Pb4ZnS2Se3 in R-3m, no. 166; HSE06; atomic volume 26.0 A^3/atom
YSc2ZnN in P4/mmm, no. 123; MACE-MPA-0 (machine-learned potential); atomic volume 18.5 A^3/atom
TiC in P-6m2, no. 187; WC; atomic volume 10.6 A^3/atom [lab value: TiC (Fm-3m): volume 10.13 Å³/atom (diffraction)]
PbSi6C3Ge4 in R3m, no. 160; PBEsol; atomic volume 17.4 A^3/atom